Computed values

[PET-OMat-S (machine-learned potential)] MnSiSb₂ in P3m1, trigonal: polycrystalline shear modulus in the Voigt-Reuss-Hill approximation = 6.65 GPa, modulus of elasticity (Hill average) = 18.77 GPa, single-crystal elastic constant C11 = 36.41 GPa, single-crystal elastic constant C12 = 23.33 GPa, single-crystal elastic constant C13 = 40.32 GPa, single-crystal elastic constant C33 = 100.5 GPa
[GGA-PBEsol] VSeO₄ in P2₁/c, monoclinic, neutral oxygen vacancy (next to 1 Se and 2 V), 48-site supercell, all Δμ = 0 relative to the elemental phases: defect formation energy = 3.45 eV
[PET-OMat-S (machine-learned potential)] Au4Ga2Sn4BiSb in P-42m: E_f = -0.12 eV atom⁻¹
[r²SCAN] In₆P₂SbAs₃ in Pm, monoclinic: mixing energy relative to In₃PAs₂ and In₃PSb₂ in the Pmm2 structure = 8.183 meV atom⁻¹
[GGA-PBEsol] Ca₂AsCl in P3m1, trigonal: a = 4.312 angstrom, cell length c = 7.230 angstrom, theoretical density = 2.717 g/cm3, average distance from each atom to its closest neighbor = 2.810 angstrom, average distance d_avg from Cl to the 4 nearest atoms = 2.903 angstrom
[HSE] ordered Ge₀.₁₈₇₅Si₀.₈₁₂₅ in R3m, rhombohedral: theoretical largest gap near EF = 0.964 eV, theoretical energy gap between occupied and unoccupied states = 0.964 eV
[revTPSS] GeSe (germanium(II) selenide), 2D sheet: EA = 3.29 eV
[GGA-PBEsol] PtNiSi₂ in Pmn2₁, orthorhombic: DOS within ~0.2 eV of EF = 0.281 states/eV per atom
[SevenNet-0 (machine-learned potential)] Bi2O2Se in I4/mmm: mean atomic volume = 19.1 Å3/atom; vs observed: volume = 18.49 Å³/atom (diffraction)
[r²SCAN] RuIn3 in P42/mnm, (001) surface, 10.8 Å film: average distance from each atom to its closest neighbor = 2.678 angstrom, distance between the top and bottom atomic planes of the slab = 10.58 angstrom, minimum atomic pair distance r_min = 2.638 angstrom
[RPBE] PbCdTe2 in R-3m, (11-20) surface, 9.0 Å film: EA = 3.77 eV
[GGA-PBEsol] W₆Mo(110) in C2/m, monoclinic, d_slab = 13.0 Å: surface energy γ = 3.78 J m-2
[PET-MAD-S 1.6 (machine-learned potential)] ordered W₀.₆Mo₀.₄ in Fmmm, orthorhombic: E_f = 0.00 eV atom⁻¹
[DFT-LDA] CoCuAl2 in Cmmm, (010) surface, 9.8 Å film: surface energy γ = 2.26 J m-2
[GGA-PBEsol] BiNbTe4 in Pmn21, (100) surface, 7.6 Å film: EA = 4.53 eV
[PET-OMat-S (machine-learned potential)] hcp metallic silver(112̄0) in P6₃/mmc, hexagonal, d_slab = 8.6 Å: surface energy γ = 0.83 J m-2; vs observed: Ag (Fm-3m): mean surface energy = 1.14 J/m² (crystal-vapor)
[PBE0@PBE] Ga₂AlN₃(010) in Immm, orthorhombic, d_slab = 6.2 Å: theoretical energy band gap = 2.33 eV; vs observed: Ga2AlN3 (alloy, P63mc): band gap = 4.09 eV (film, photoluminescence peak)
[GGA-PBE] Al₆P₃Sb₂As in C2, monoclinic: directionally averaged hole effective mass (harmonic mean) = 0.279 m_0, polycrystalline shear modulus in the Voigt-Reuss-Hill approximation = 38.35 GPa, modulus of elasticity (Hill average) = 96.46 GPa, Γ-point frequency of the computational cell's topmost phonon branch = 387.3 cm^-1, mixing energy relative to Al₂PSb and Al₂PAs in the P4̄m2 structure = 5.188 meV atom⁻¹
[GGA-PBEsol] HfNbN₂ in P3m1, trigonal, neutral oxygen in an interstitial position, supercell size: 36 atoms: maximum host-atom displacement = 0.224 angstrom
[PET-OMat-S (machine-learned potential)] Ta₂NbGe₄Si₂ in C222, orthorhombic: mean atomic volume = 15.9 Å3/atom
[HSE] C₇Si(112̄0) in P3m1, trigonal, d_slab = 6.6 Å (remark: doubtful: the step to a band edge, which was taken from another method's bands, may not hold here): ionization potential = 5.22 eV
[HSEsol] ordered ZnSe₀.₅S₀.₅ in P4̄m2, tetragonal: theoretical energy band gap = 2.48 eV
[HSE06@PBE] LiAgF₄(001) in P2₁/c, monoclinic, d_slab = 8.1 Å: EA = 7.36 eV
[DFT-LDA] HfTiGe2Si2 in C2 (remark: doubtful: it includes the strain energy of another functional's geometry): E_f = -0.53 eV atom⁻¹
[r²SCAN] ReMoO6 in P4mm, Ta substituting for Mo, 1 in 4: DOS within ~0.4 eV of EF = 0.154 states/eV per atom
[DFT-LDA] beta-BiI in C2/m, Te substituting for I (site 2 of 2), 1 in 12 (remark: doubtful): net μ_spin per cell = 0.490 μB, maximum site-projected spin moment = 0.123 μB
[GGA-PBE] PdIn4 in Ccce: mean atomic volume = 24.6 Å3/atom
[SevenNet-l3i5 (machine-learned potential)] BaSrLiReO₆ in F4̄3m, cubic: B0 = 89 GPa
[HSE] Rb₂KTaO₈ in I4̄2m, tetragonal, neutral rubidium vacancy, supercell size: 24 atoms: theoretical largest gap near EF = 4.680 eV, theoretical energy gap between occupied and unoccupied states = 0.000 eV, net μ_spin per cell = 1 μB, maximum site-projected spin moment = 0.127 μB
[GGA-PBEsol] TiIn(110) in P4/mmm, tetragonal, d_slab = 6.3 Å: average distance from each atom to its closest neighbor = 2.903 angstrom, distance between the top and bottom atomic planes of the slab = 4.481 angstrom, minimum atomic pair distance r_min = 2.865 angstrom
[r²SCAN] Nb₂W₂CN₃ in Pm, monoclinic, neutral hydrogen in an interstitial position, supercell size: 24 atoms: maximum host-atom displacement = 0.056 angstrom
[PET-MAD-S 1.6 (machine-learned potential)] ordered NbAs₀.₅P₀.₅(010) in Pc, monoclinic, d_slab = 9.6 Å: surface energy γ = 1.93 J m-2